Computed values

According to DFT-PBE, rhombohedral YIn2GaO6 (yttrium indium gallium oxide) (R3, no. 146) has a volume of 12.7 Å³/atom.

According to DFT-PBE, orthorhombic intermetallic Fe2Pt3PdNi2 (Pmm2, no. 25) has a volume of 13.7 Å³/atom.

At the DFT-PBE level, monoclinic Sn4S2SeTe (C2/m, no. 12) ((100) in-plane biaxial strain of -0.5%) shows a volume of 27.7 Å³/atom.

At the MACE-MPA-0 (machine-learned potential) level, Ga2TeS (R-3m) shows a volume of 22.5 Å³/atom.

At the PET-MAD-S 1.6 (machine-learned potential) level, Pb2Pd3Ga (R-3m) shows a volume of 18.9 Å³/atom.

Measurements on unstrained AlSb (F-43m) find a volume of 28.86 Å³/atom (diffraction). At the DFT-PBEsol level, AlSb (aluminum antimonide) ((111) in-plane biaxial strain of +3%) shows a volume of 30.6 Å³/atom.

At the DFT-PBEsol level, orthorhombic Ti4Si3Ge (Fmmm, no. 69) (+2.4% axial strain in the [001] direction) shows a volume of 14.6 Å³/atom.

In the lab, unstrained ZnSiO3 (C2/c) shows a volume of 11.05 Å³/atom (diffraction). At the rigid-ion Morse (force field) level, monoclinic ZnSiO3 (zinc metasilicate) (C2/m, no. 12) (-0.75% axial strain in the [010] direction) (remark: doubtful: it relaxed to a cell whose proportions differ from the given one's by over 8%) shows a volume of 10.8 Å³/atom.